Simulation summary

Compound & Symmetry & Case & Theory & Remark & Result & experiment \\
\hline
beta-bismuth monoiodide & - & (100) plane strained biaxially by +1% & r²SCAN+D3(BJ) & - & longest distance from I to its first shell of neighbours 3.128 Å & - \\
Ti3HfSi4 & #47 & at 2.5 gigapascals & LDA & - & density of states within about 0.2 eV of the Fermi level 0.483 states/eV per atom & - \\
Al6P3AsSb2 & #6 & - & r²SCAN0 & - & calculated band gap 2.22 eV & - \\
zinc hexafluorostannate & #6 & -4.5% equibiaxial strain in (100), other strain components zero & PBE0@PBE & - & calculated smallest direct gap 5.086 eV & - \\
Ti2HfSiO8 & #12 & - & PW91 & - & calculated smallest direct gap 1.784 eV & - \\
Na2BiAsSnS6 & P3 & - & r²SCAN & - & hole mass (harmonic mean over directions) 1.019 m_e & - \\
InGeSbTe4 & #119 & at 4 gigapascals & PBE & - & density of states within about 0.2 eV of the Fermi level 0.354 states/eV per atom & - \\
TiMoS4 & P-6m2 & -1.5% biaxial strain in the (0001) plane & r²SCAN+D3(BJ) & - & strain normal to the (0001) plane 0.570 % & - \\
wurtzite aluminum antimonide & #186 & - & revPBE & - & bulk modulus 48 GPa & AlSb (zincblende, F-43m): bulk modulus = 58.2 GPa \\
hexagonal chromium disilicide & - & under uniaxial strain of +3% in the [0001] direction, other dimensions fixed & PBEsol & without LO-TO splitting & highest zone-center phonon frequency 456 cm-1 & unstrained CrSi2 (P6422): highest zone-centre phonon = 456 cm⁻¹ (single crystal, 295 K, circularly polarised Raman) \\
NbSSe & - & nanosheet, under an in-plane biaxial strain of -1.5% & AM05 & - & calculated band gap 0.00 eV & - \\
TiHfB2 & #26 & (001) plane strained biaxially by -3% & PBEsol & - & longest distance from Hf to its first shell of neighbours 2.518 Å; strain normal to the (001) plane 1.672 % & - \\
δ-gallium selenide & #186 & - & r²SCAN & doubtful: it includes the strain energy of another functional's geometry & formation energy -0.69 eV/atom & GaSe (phase not stated): formation enthalpy = -35 kcal/mol (298 K, combustion calorimetry) \\
Hf2ZrTiN4 & R3m & - & SevenNet-0 (machine-learned potential) & - & bulk modulus 272 GPa & - \\
Hf2S & P63/mmc & -0.8% biaxial strain in the (0001) plane & PBEsol & - & volume 18.6 Å³/atom & - \\
Ga3AlO6 & #8 & - & HSE06@PBE & - & calculated band gap 4.54 eV & Al0.5Ga1.5O3 (alloy, monoclinic beta, C2/m): band gap = 5.15 eV (film, XPS energy loss onset) \\